Within DFT (PBEsol), scandium gallium aluminum nitride (ScGa<sub>2</sub>Al<sub>2</sub>N<sub>5</sub>) [R3m, rhombohedral] is found to have a directional harmonic mean hole mass ⟨1/m<sub>h</sub>*⟩⁻¹ of 0.699 m_0.
Within hybrid DFT (HSE06), Nb<sub>4</sub>Mo intermetallic [I4/m, tetragonal] (-0.5% biaxial strain in the (001) plane) is found to have a cell volume per atom of 17.2 Å3/atom.
CaLaAuNi intermetallic [Amm2, orthorhombic] (on the lattice of CaLaIrNi) was studied in DFT (r2SCAN), where its DOS near E<sub>F</sub> (about ±0.2 eV) equals 0.712 states/eV per atom and its Fermi velocity averaged over the Fermi surface equals 3.685 10⁵ m/s.
Within hybrid DFT (HSE06), magnesium cadmium zinc telluride (MgCd<sub>2</sub>Zn<sub>2</sub>Te<sub>5</sub>) [I-4m2, tetragonal] is found to have a theoretical energy gap of 2.05 eV.
Within hybrid DFT (HSE06), FeIn<sub>2</sub> intermetallic [Fmmm, orthorhombic] (remark: not the ground state) is found to have a theoretical energy gap of 0.00 eV.
Within DFT (PBEsol), Zr<sub>2</sub>MnFeRu<sub>4</sub> intermetallic [I4/mmm, tetragonal] is found to have a DOS near E<sub>F</sub> (about ±0.2 eV) of 0.737 states/eV per atom, a spin polarization around the Fermi energy of 32.87 %, a polycrystalline shear modulus in the Voigt-Reuss-Hill approximation of 95.88 GPa, a modulus of elasticity (Hill average) of 249.4 GPa, a C<sub>11</sub> of 319.0 GPa and a C<sub>12</sub> of 138.2 GPa.
MgCd3Zr4Zn4 [I4mm] was studied in hybrid DFT (HSE06), where its E<sub>f</sub> equals -0.12 eV atom⁻¹.
Ni<sub>2</sub>Si (dinickel silicide) [P-62m, hexagonal] was studied in r2SCAN+rVV10, where its DOS near E<sub>F</sub> (about ±0.2 eV) equals 0.316 states/eV per atom.
GeC (germanium carbide) [P4<sub>2</sub>/mnm, tetragonal] was studied in DSH, where its theoretical minimum vertical band gap equals 3.438 eV.
scandium indium aluminum nitride (Sc<sub>2</sub>InAl<sub>2</sub>N<sub>5</sub>) [R-3m, rhombohedral] (at 4 GPa) was studied in hybrid DFT (HSE06), where its theoretical energy gap equals 1.96 eV.
Within DFT (PBEsol), Cd<sub>4</sub>Mg<sub>2</sub>S<sub>3</sub>Se<sub>3</sub> [Cm, monoclinic] is found to have a shear sound speed (polycrystalline) of 2.579 km/s and a Debye temperature derived from elastic moduli of 313.4 K.
cesium sodium potassium iodide (CsNaK<sub>4</sub>I<sub>6</sub>) [C2/m, monoclinic] was studied in DFT (r2SCAN), where its directional harmonic mean hole mass ⟨1/m<sub>h</sub>*⟩⁻¹ equals 1.234 m_0, its polycrystalline shear modulus in the Voigt-Reuss-Hill approximation equals 6.17 GPa, its modulus of elasticity (Hill average) equals 15.77 GPa, its highest phonon frequency at q = 0 for the cell used in the calculation equals 132.1 cm^-1, its formation energy referenced to the P-3m1 phases of NaK<sub>2</sub>I<sub>3</sub> and CsK<sub>2</sub>I<sub>3</sub> equals 15.14 meV/atom and its Poisson's ratio (Hill) equals 0.279.
Ta2Sn2S7Se [P3m1] was studied in HSE06+D3(BJ), where its C<sub>33</sub> equals 54.78 GPa, its C<sub>44</sub> equals 18.22 GPa and its Poisson's ratio (Hill) equals 0.233.
Al<sub>6</sub>PAs<sub>2</sub>Sb<sub>3</sub> [P3m1, trigonal] (-1.5% biaxial strain in the (0001) plane) was studied in PET-OMat-S (machine-learned potential), where its cell volume per atom equals 25.7 Å3/atom.
Within hybrid DFT (HSE06), NbRh intermetallic [P4/mmm, tetragonal] (+1.6% biaxial strain in the (100) plane, other dimensions held) is found to have a minimum optical phonon frequency ω<sub>min</sub> at the Γ point (imaginary modes negative) of 144.5 cm^-1.
Within r2SCAN+SOC, KNa<sub>2</sub>PS<sub>4</sub> [I-42m, tetragonal] is found to have a cell volume per atom of 25.0 Å3/atom.
Within evGW0@r2SCAN, yttrium silver telluride (YAgTe<sub>2</sub>) [P-42<sub>1</sub>m, tetragonal] is found to have a theoretical minimum vertical band gap of 1.692 eV.
Within hybrid DFT (HSE06), Zr<sub>4</sub>CO<sub>3</sub> [P2/m, monoclinic] (on the lattice of Zr4CN3) is found to have a theoretical energy gap of 0.00 eV.
Within hybrid DFT (HSE06), MgGeN<sub>2</sub> (magnesium germanium nitride) [P3m1, trigonal] is found to have a theoretical energy gap of 1.47 eV. In experiments on MgGeN2 (Pna21), the band gap is 4.28 eV (film, optical transmittance).
Within DFT (r2SCAN), tetragonal scheelite BVO (-1% uniaxial strain along [001]) is found to have a static dielectric constant κ of 68.4. Measurements on unstrained BiVO4 (C2/c) find a static permittivity of 68 (polycrystal, microwave measurement at 5 GHz).
PbCl2-type calcium chloride was studied in DFT (PBEsol), where its highest phonon frequency at q = 0 for the cell used in the calculation equals 250.9 cm^-1.
Within PET-OMAD-S (machine-learned potential), barium aluminum hydride (BaAl<sub>2</sub>H<sub>2</sub>) [P-3m1, trigonal] is found to have an incompressibility of 39 GPa.
Li<sub>2</sub>O (lithia) [Fm-3m, cubic] was studied in HSE06@PBE, where its theoretical minimum vertical band gap equals 7.096 eV.
Within DFT-LDA, PbSi<sub>4</sub>C<sub>5</sub> [R3m, rhombohedral] (remark: doubtful: it includes the strain energy of another functional's geometry) is found to have an E<sub>f</sub> of 0.25 eV atom⁻¹.